First-principles data

| crystal | symmetry | system | method | remark | result | measured |
|---|---|---|---|---|---|---|
| BaTeF6 | Fm-3m | - | DFT (r2SCAN) | - | harmonic mean of the directional hole effective masses 1.058 m_e | - |
| ZnAg | P-3m1 | - | DFT (LDA) | - | electronic density of states near the Fermi level (within about 0.2 eV) 0.283 states/eV per atom; average v_F 10.09 10⁵ m/s | - |
| ZrRhAg2 | I4/mmm | - | DFT (PBEsol) | - | ρ × λ (directional average) 18.51 10⁻¹⁶ Ω m²; resistivity–mean free path product in the basal plane 14.54 10⁻¹⁶ Ω m²; ρλ product along [001] 40.78 10⁻¹⁶ Ω m²; Poisson's ratio (Voigt–Reuss–Hill average) 0.338; speed of sound (longitudinal, polycrystalline) 4.842 km/s; transverse acoustic velocity v_T in polycrystalline form 2.393 km/s | - |
| 2H-WSe2 | - | at 3 GPa | DD-r2SCANH | - | theoretical E_gap 1.2 eV | WSe2 (P63/mmc): band gap 1.2 eV (n-type) |
| BaSr2Cu6Al3 | C2/m | - | MACE-MPA-0 (machine-learned potential) | - | E_form -0.2 eV per atom | - |
| GaAl4P5 | I-4 | +0.8% biaxial strain in the (001) plane | DFT (r2SCAN) | - | out-of-plane strain normal to (001) -0.768 % | - |
| Zn4InGaO7 | P63/mmc | -2.4% biaxial strain in the (11-20) plane | DFT (PBEsol) | without LO-TO splitting | highest phonon wavenumber at q = 0 (without LO–TO splitting) 645 1/cm | - |
| CoIr3Sb4S4 | R3 | - | MS-PBEl | - | atomic volume 18 Å³/atom | - |
| YGe2 | P6/mmm | - | DFT (LDA) | - | softest optical mode frequency at q = 0 (negative if unstable) 34.28 1/cm | - |
| HgAl2Se2Te2 | C2 | - | PET-OMat-S (machine-learned potential) | - | bulk modulus B_0 28 GPa | - |
| NiSe | R-3m | - | PBEsol+DMFT | - | theoretical E_gap 0.0 eV | - |
| TaZnAl2 | P4/mmm | - | hybrid DFT (HSE06) | - | theoretical E_gap 0.0 eV | - |
| B2Al4N5As | P3m1 | - | r2SCAN+D3(BJ) | - | electronic density of states near the Fermi level (within about 0.4 eV) 0.072 states/eV per atom | - |
| TaPt2 | I4/mmm | - | RPA@r2SCAN | - | E_form -0.8 eV per atom | - |
| HfIr2Cu | I4/mmm | on the lattice of TaIr2Cu | optB88-vdW | - | electronic density of states near the Fermi level (within about 0.2 eV) 0.669 states/eV per atom; average v_F 4.176 10⁵ m/s | - |
| HgB2C8N8 | P-3m1 | - | HSE06+D3(BJ) | doubtful | harmonic mean of the directional hole effective masses 3.112 m_e | - |
| Cu10InSn | C2/m | -0.8% biaxial strain in the (010) plane | DFT (r2SCAN) | - | electronic density of states near the Fermi level (within about 0.4 eV) 0.269 states/eV per atom; strain energy 1.110 meV per atom; average in-plane stress (σ_xx + σ_yy)/2 (tensile > 0) -1.458 GPa | - |
| MgSnSe2 | P-3m1 | on the lattice of MgGeSe2 | DFT (PBEsol) | - | average nearest-neighbor distance ⟨d_NN⟩ 2.725 Å; average nearest-neighbor distance at the 6-coordinate Sn site 2.907 Å | - |
| Al5N2P2As | Imm2 | - | DFT (PBEsol) | - | bulk modulus B_0 114 GPa | - |
| ZrScRh10 | C2/m | - | LAK | doubtful: it includes the strain energy of another functional's geometry | E_mix (ref. ZrRh5 and ScRh5, both Cmmm) 1.440 meV per atom | - |
| Pb2GeSn | P3m1 | - | DFT (PBEsol) | - | electronic density of states near the Fermi level (within about 0.2 eV) 0.214 states/eV per atom; shear modulus (VRH average) 14.30 GPa; E_VRH 38.06 GPa; C11 56.93 GPa; C12 27.41 GPa; C13 26.91 GPa | - |
| Ruddlesden-Popper Sr2TiO4 | - | +1.5% biaxial strain in the (110) plane | DSH | - | theoretical E_gap 4.7 eV | unstrained Sr2TiO4 (I4/mmm): band gap 3.5 eV (powder, UV-Vis against BaSO4) |
| Be3CdTe4 | Cm | - | DFT (PBEsol) | - | ε(0) 9 | - |
| In2Al2N3As | C2 | on the lattice of In2Al2N3P | evGW@r2SCAN | - | theoretical lowest direct band-gap energy E_dir 0.943 eV | - |
| KBaSb | F-43m | - | DFT (PBEsol) | - | ε(0) 10 | - |
| TiV6Ga | Amm2 | - | PET-OMat-S (machine-learned potential) | - | E_form -0.1 eV per atom | - |
| Mg2HgZn3S6 | P3m1 | - | DFT (PBEsol) | doubtful | ε(0) 10 | - |
| BaScGaTe4 | P-42m | - | DFT (LDA) | - | theoretical E_gap 1.6 eV | - |
| α-quartz GeO2 | - | - | rigid-ion Morse (force field) | - | atomic volume 17 Å³/atom | volume 13.53 Å³/atom (diffraction) |
| AuAg2 | C2/m | -0.75% biaxial strain in the (001) plane | CHGNet 0.3.0 (machine-learned potential) | - | softest optical mode frequency at q = 0 (negative if unstable) 41.44 1/cm | - |
| HfTeSe | C2/m | +0.75% biaxial strain in the (100) plane | r2SCAN+D3(BJ) | - | atomic volume 29 Å³/atom | - |
| MoSi5C6 | P3m1 | - | hybrid DFT (HSE06) | doubtful: it includes the strain energy of another functional's geometry | E_form -0.1 eV per atom | - |